DFT results

DFT (r2SCAN) gives tetragonal Ba₂TaMoO₆ (space group P4/mmm) an energy of formation of -2.98 eV per atom.

DFT (PBE) gives trigonal ZrSe₂ (space group P3̄m1) an energy of formation of -1.36 eV per atom.

DFT (r2SCAN) predicts that SrNi2O5 (space group C2/c) has an energy of formation of -1.53 eV per atom.

DFT (r2SCAN) gives LaPtAl (space group P21/c) an energy of formation of -1.04 eV per atom.

r2SCAN+U predicts that monoclinic Mn₇O₆F₂ (space group Cm) has an energy of formation of -2.07 eV per atom.

DFT (r2SCAN) gives orthorhombic ordered Sr₀.₅Ca₀.₅MgSi (space group Pmc2₁) an energy of formation of -0.48 eV per atom.

DFT (r2SCAN) predicts that ThZrC2 (space group I41/amd) (no spin) has an energy of formation of -0.54 eV per atom.

r2SCAN+U predicts that triclinic CsWF₆ (space group P1̄) has an energy of formation of -2.97 eV per atom. As measured, CsWF6 (phase not stated) has a formation enthalpy of -2253 kJ/mol (single crystal).

r2SCAN+rVV10 predicts that tetragonal MnS (space group P4/nmm) has an energy of formation of -1.02 eV per atom. In experiments on MnS (amorphous), the formation enthalpy is -51.1 kcal/mol (298 K, precipitated, pink).

DFT (r2SCAN) gives orthorhombic GdPt (space group Pnma) an energy of formation of -1.28 eV per atom. Experiment gives it a formation enthalpy of -218.6 kJ/mol (powder, direct synthesis calorimetry).

optB86b-vdW gives SrRe2O8 (space group I4/m) an energy of formation of -2.13 eV per atom.

DFT (r2SCAN) predicts that ScRu2C2 (space group P-3m1) has an energy of formation of -0.25 eV per atom.

DFT (r2SCAN) predicts that orthorhombic ordered Ga₀.₇₅Al₀.₂₅ (space group Pmn2₁) has an energy of formation of 0.03 eV per atom.

r2SCAN+U+rVV10 predicts that tetragonal CsFe₂Cl₇ (space group I4/mmm) has an energy of formation of -1.22 eV per atom.

DFT (PBE) predicts that rhombohedral ordered Ta₀.₅Nb₀.₅C (space group R3̄m) has an energy of formation of -0.57 eV per atom.

DFT (PBE) predicts that orthorhombic Na₂SeO₄ (space group Fddd) has an energy of formation of -1.36 eV per atom. In the lab, Na2SeO4 (Fddd) shows a formation enthalpy of -1076.5 kJ/mol (298.15 K, critically evaluated selected value, solution calorimetry).